Simulation summary

Compound  Space group  experiment  Functional  Calculated band gap E_g [eV]
ScIr2Ga  Fm-3m  -  r2SCAN+rVV10  0.0
gallium aluminum nitride GaAl2N3  No. 58  GaAl2N3 (alloy, P63mc): band gap = 4.87 eV (film, optical transmittance and reflectance)  HSEsol  4.7
Ag3Be8Ga2AlO14  No. 164  -  HSE06  2.4
La2MgGeO6  No. 148  -  HSE06  6.0
ScSbTe3  C2/c  -  r2SCAN+rVV10  0.7
NaSi3As3  No. 36  -  DD-r2SCANH with spin-orbit coupling  1.7
barium lead oxide Ba6PbO8  No. 225  -  HSE06  2.4
ordered Hg0.5Cd0.5Te  No. 122  -  r2SCAN+rVV10  0.3
barium lanthanum zinc oxide BaLa2ZnO5  No. 140  optical gap = 4.7 eV (roughly, from a Tauc plot for an indirect gap, at an unstated temperature, by diffuse reflectance, on a powder)  HSE06  4.7
barium lanthanum silver oxide BaLaAg2O4  No. 123  -  r2SCAN  0.0
VOF3  No. 88  -  DD-r2SCANH  7.7
ZrSe2  Fd-3m  ZrSe2 (P-3m1): band gap = 1.2 eV  HSE06  0.6
Sc7O6N  No. 148  -  r2SCAN  0.0
indium sulfide In6S7  No. 59  In6S7 (P21/m): band gap = 0.75 eV (intrinsic dark conductivity)  r2SCAN  1.5
NOF  No. 62  -  HSE06  4.7
barium bismuth oxide Ba5Bi6O18  No. 1  -  r2SCAN  0.0